DFT results

| Formula | Space group | Functional | Volume per atom [Å³/atom] | experiment |
|---|---|---|---|---|
| orthorhombic TaW$_{2}$B$_{3}$ | Cmcm | r²SCAN | 10.6 | - |
| FeSiN2 | Pna21 | r²SCAN | 10.3 | - |
| rhombohedral LaIn$_{3}$(BO$_{3}$)$_{4}$ | R-3 | HSE06 | 11.3 | - |
| monoclinic As$_{2}$O$_{3}$ | P2$_{1}$ | r2SCAN+rVV10 | 15.9 | As2O3 (P21/c): volume = 16.56 Å³/atom (diffraction) |
| TiMo2Sn | P4/nmm | r²SCAN | 18.6 | - |
| orthorhombic CsLa$_{2}$Ir$_{2}$Si$_{7}$ | Cmcm | r²SCAN | 21.0 | - |
| rutile OsO$_{2}$ | - | r²SCAN | 10.6 | volume = 10.75 Å³/atom (diffraction) |
| tetragonal GeMoO$_{5}$ | P4/n | r²SCAN | 12.4 | - |
| SrCu2SnSe4 | Ama2 | r2SCAN+rVV10 | 24.6 | - |
| cubic Lu$_{4}$BiSb$_{3}$ | Pm-3m | r2SCAN+rVV10 | 28.1 | - |
| YNiRh2B | P4/mmm | r²SCAN | 13.9 | - |
| orthorhombic MoRuSi | Pnma | r²SCAN | 13.9 | - |
| trigonal Hf$_{3}$CoIrCuInSb$_{2}$ | P3m1 | r²SCAN | 19.6 | - |
| Ti3CuC2 | P63/mmc | r²SCAN | 12.0 | - |
| monoclinic Hf$_{2}$ON$_{2}$ | C2/c | r²SCAN | 12.5 | - |
| orthorhombic Li$_{13}$Pd$_{10}$H$_{13}$ | Pmmm | r²SCAN | 10.3 | - |
| zinc-blende AlP | F-43m | r²SCAN | 20.6 | - |
| BiRh15(BO3)16 | R-3 | B3LYP | 9.4 | - |
| triclinic MgCrO$_{4}$ | P-1 | r²SCAN | 13.9 | MgCrO4 (Cmcm): volume = 11.78 Å³/atom (diffraction) |
| orthorhombic Hf$_{4}$TaCu$_{3}$Tl | Cmcm | r²SCAN | 18.6 | - |
| Cu2ThTe3 | Cmcm | r2SCAN+rVV10 | 25.8 | - |
| Mo3ON | P-3m1 | r²SCAN | 12.4 | - |
| rhombohedral ZnHfO$_{3}$ | R3c | HSE06 | 11.6 | - |
| trigonal TiSeS | P-3m1 | r2SCAN+rVV10 | 20.7 | - |